Calculated properties

| crystal | space group | system | theory | remark | result | expt. |
|---|---|---|---|---|---|---|
| LuCo3B2 | P6/mmm | - | DFT (PBEsol) | - | lattice constant a 4.890 Å; lattice constant c 2.980 Å; density 10.05 g/cm³; mean distance to the nearest neighbour 2.181 Å; mean distance from Co to its 4 nearest neighbours 2.052 Å | a = 4.959, c = 3.035 Å (diffraction) |
| HfSnSe₄ | I4₁/a | (001) facet, 13.7 Å film | DFT (PBEsol) | - | work function 5.73 eV | - |
| WC-type niobium nitride | - | (112̄0) facet, 8.9 Å film | DFT (PBE) | - | surface energy 2.85 J/m² | - |
| AuAg₃ | R3̄m | (112̄0) facet, 7.2 Å film | BLYP | doubtful: it includes the strain energy of another functional's geometry | surface energy 0.66 J/m² | - |
| NbCr₂Ga | Ama2 | - | DFT (PBEsol) | - | volume 13.4 Å³ per atom | - |
| wurtzite indium nitride | - | (101̄0) facet, 6.1 Å film | DFT-LDA | - | computed smallest direct gap 0.611 eV | bulk InN (P63mc): band gap = 0.7 eV (300 K, direct) |
| ordered Mg₀.₅Zn₀.₅O | P4/mmm | substitutional La on the Mg site (La_Mg), 1 in 8 | PET-OMat-S (machine-learned potential) | - | substitution energy 1.06 eV | - |
| ordered Ga₀.₅Al₀.₅ | C2/m | - | DFT-LDA | - | density of states within about 0.2 eV of the Fermi level 0.388 states/eV per atom; mean Fermi velocity 12.74 10⁵ m/s | - |